| Compound | Symmetry | Case | lab value | Method | Remark | Result |
|---|---|---|---|---|---|---|
| Ti3Mo | Imma, #74 | (110)-oriented surface, slab thickness = 4.5 Å | - | r²SCAN | doubtful: it includes the strain energy of another functional's geometry | surface formation energy 2.1 J/m2 |
| SbFeO2F2 | C2/c, #15 | - | - | r2SCAN+rVV10 | - | maximum atom-resolved spin moment 4.075 μ_B |
| Sr2Zn6Ga3 | P-62m, #189 | (10-10)-oriented surface, slab thickness = 20.0 Å | - | GGA-PBEsol | - | computed band gap 0.0 eV |
| RbLiSnCl6 | P312 | (11-20) surface, 9.7 Å film | - | HSE12 | - | computed band gap 3.2 eV |
| CaTiF6 | Fm-3m | (001) surface, 8.2 Å film | - | LDA | - | surface formation energy 0.4 J/m2 |
| Y2NiAl4Si2 | I4/mmm, #139 | Ni_Si (q = 0) center, 36-atom cell, chemical potentials of the pure elements | - | r²SCAN | doubtful | defect formation energy 0.1 eV |
| Pt3S4Te2 | C2/m, #12 | - | - | HSE | doubtful: it includes the strain energy of another functional's geometry | E_form -0.4 eV per atom |
| Hf3Ti2TaN6 | C2/m | (010) surface, 4.7 Å film | - | HSE | - | electronic density of states near the Fermi level (within about 0.2 eV) 0.501 states/eV per atom |
| BaIr8P4 | I4/m, #87 | - | - | r²SCAN | - | mean atomic volume 16 Å3/atom |
| Ir3Co | P-6m2, #187 | Ni_Co center, 1/9 substitution | - | vdW-DF2 | doubtful: it includes the strain energy of another functional's geometry | ΔE_sub 0.2 eV |
| cubic perovskite SrSiO3 | - | Ir_Si center, 25% Ir doping | - | TASK | - | cell spin magnetic moment 0.997 μ_B; maximum atom-resolved spin moment 0.526 μ_B |
| Hf3Ir3Co3AlIn2 | Imm2, #44 | - | - | HISS | - | magnetic moment per atom 0.2 Bohr magnetons per atom |
| In2ZrF6 | C2/m, #12 | (010)-oriented surface, slab thickness = 3.9 Å | - | r²SCAN | - | E_vac − E_VBM 7.0 eV |
| ScPtAgZn | F-43m, #216 | (110)-oriented surface, slab thickness = 6.8 Å | - | GGA-PBEsol | - | E_vac − EF 4.2 eV |
| rock salt ZnO | Fm-3m, #225 | - | ZnO (P63mc): volume = 11.90 Å³/atom (293 K, diffraction) | rigid-ion Morse (force field) | - | mean atomic volume 9 Å3/atom |
| Ag8Al3 | C2/m, #12 | - | - | MACE-MPA-0 (machine-learned potential) | - | Voigt–Reuss–Hill shear modulus 20.24 GPa; Young's modulus E in the Hill approximation 56.27 GPa; Voigt-Reuss-Hill Poisson ratio ν_VRH 0.390; polycrystalline longitudinal sound velocity 3.669 km s⁻¹; shear sound speed (polycrystalline) 1.558 km s⁻¹; Debye temperature from elastic constants 203.6 K |
| SrCaZn2Sn2 | P3m1, #156 | - | - | GGA-PBEsol | without LO-TO splitting | highest Γ-point phonon frequency 194 cm⁻¹ |
| Ca3Ag2F8 | P2/m | (001) surface, 9.6 Å film | - | GGA-PBEsol | - | EA 3.6 eV |
| CuAg6Pd5Sn4 | Fmm2, #42 | - | - | r²SCAN | - | mean atomic volume 17 Å3/atom |
| ZrSHCl | R3m, #160 | ultrathin sheet, thickness of 2 layers | - | GLLB-SC | - | hole effective mass (harmonic mean over directions) 0.620 mₑ |
| NbMo5Pt2 | P-4m2 | neutral Mo vacancy (site 1 of 2), 32-atom cell, from the pure elements | - | r2SCAN+SOC | doubtful: it includes the strain energy of another functional's geometry | defect formation energy 1.7 eV |
| MgCu2Zn4 | I4/mmm, #139 | In_Mg center, 1/4 substitution | - | HSE | - | electronic density of states near the Fermi level (within about 0.4 eV) 0.263 states/eV per atom |
| CdHg2ZnTe4 | P-42m, #111 | Sb_Zn center, 1/4 substitution | - | MACE-MPA-0 (machine-learned potential) | - | ΔE_sub 1.8 eV |
| SnSi5N8 | F-43m | - | - | GGA-PBEsol | - | empirically predicted hardness HV 27.79 GPa; polycrystalline longitudinal sound velocity 10.36 km s⁻¹; shear sound speed (polycrystalline) 6.160 km s⁻¹; Debye temperature from elastic constants 973.4 K |